YGG (Y3Ga5O12): calculated and measured properties

Electronic dielectric constant: calculated: GGA-PBE 4.18; HSE06 3.65; RPBE 4.18; r²SCAN shifted to the HSE06 gap 3.57; GGA-PBEsol 4.2; r²SCAN+D3 3.83; PBE0 3.64; r²SCAN0 3.5; revPBE+D3 4.14; r²SCAN, on the r²SCAN+rVV10 structure 3.83; r²SCAN 3.84; PBE+D3 4.16; r²SCAN with independent particles and HSE06's gap, on the r²SCAN structure 3.57; LDA 4.15 | lab: 3.72 (garnet)
C11: calculated: PBE+D3 263 GPa; SevenNet-0 (machine-learned potential) 242.9 GPa; LDA 298 GPa; GGA-PBE 251 GPa; r²SCAN+D3 294 GPa; HSE06 286 GPa; r²SCAN+rVV10 294 GPa; RPBE 231 GPa; r²SCANh 297 GPa; BEEF-vdW 247 GPa; revPBE+D3 260 GPa; GGA-PBEsol 274 GPa; PBE0 287 GPa; r²SCAN 288 GPa | lab: 287 GPa (single crystal); 290 GPa (garnet)
Volume: calculated: B3LYP 11.87 Å³/atom; revTPSS 11.76 Å³/atom; HSEsol 11.28 Å³/atom; MS2 11.62 Å³/atom; HSE06 11.57 Å³/atom; vdW-DF-cx 11.61 Å³/atom; GGA-PBE 11.95 Å³/atom; PBE0 11.56 Å³/atom; rVV10 12.08 Å³/atom; HSE06+D3 11.32 Å³/atom; r²SCAN+rVV10 11.49 Å³/atom; r²SCAN 11.58 Å³/atom; GGA-PBEsol 11.52 Å³/atom; LDA 11.17 Å³/atom | lab: 11.55 Å³/atom (diffraction)
Thermal expansion at 300 K: calculated: r²SCAN, quasi-harmonic to first order 7.1 10⁻⁶/K; r²SCAN 7.4 10⁻⁶/K | lab: 4.5 10⁻⁶/K (garnet, single crystal, approximate literature average)
Debye temperature: calculated: rVV10 548 K; HSE06 580 K; vdW-DF-cx 559 K; r²SCAN+D3 581 K; r²SCAN 578 K; vdW-DF2 538 K; PBE0 581 K; revPBE+D3 551 K; r²SCANh 587 K; LDA 574 K; GGA-PBEsol 559 K; GGA-PBE 547 K; HSE06+D3 588 K; BEEF-vdW 549 K | lab: 585 K (garnet, from elastic constants); 584 K (garnet, single crystal, from elastic constants, from measured elastic constants, Brillouin scattering)
Shear modulus: calculated: LDA 89.6 GPa; PBE0 91 GPa; HSEsol 94.2 GPa; RPBE 75.9 GPa; vdW-DF-cx 83.8 GPa; r²SCAN+D3 91 GPa; HSE06+D3 93.6 GPa; GGA-PBEsol 84.3 GPa; B3LYP 88.3 GPa; revPBE+D3 81.5 GPa; r²SCAN 90 GPa; HSE06 90.8 GPa; LAK 92.6 GPa; GGA-PBE 79.9 GPa | lab: 92 GPa (garnet, single crystal, average from measured elastic constants, Brillouin scattering)